Simulation summary

cubic ScAu<sub>2</sub>Cd intermetallic (space group Fm-3m, #225) (on the lattice of CeAu2Cd) was studied in WC, where its computed bandgap equals 0.0 eV.
Within HSE06, tetragonal bismuth oxyselenide (space group I4/mmm, #139) (+1% uniaxial strain along [100], other dimensions held) is found to have a computed bandgap of 1.0 eV.
Within HSE06, hexagonal zirconium rhenium silicide ZrReSi (space group P-62m, #189) is found to have a computed bandgap of 0.0 eV.
cubic niobium rhodium germanide NbRhGe (space group F-43m, #216) (+0.5% uniaxial strain along [110]) was studied in rSCAN, where its computed bandgap equals 0.8 eV.
trigonal Ca<sub>2</sub>AsH (space group P-3m1, #164) was studied in HSE06, where its computed bandgap equals 1.1 eV.
Within HSE06, monoclinic lead metastannate (space group C2/m, #12) is found to have a computed bandgap of 2.9 eV. In the lab, PbSnO3 (Fd-3m) shows a band gap of 2.8 eV (powder, UV-vis diffuse reflectance).
beta-strontium carbodiimide was studied in TASK, where its computed bandgap equals 5.8 eV.
Within PBEsol0, orthorhombic CdHgSTe (space group Pmm2, #25) (+0.8% biaxial strain in the (001) plane) is found to have a computed bandgap of 1.1 eV.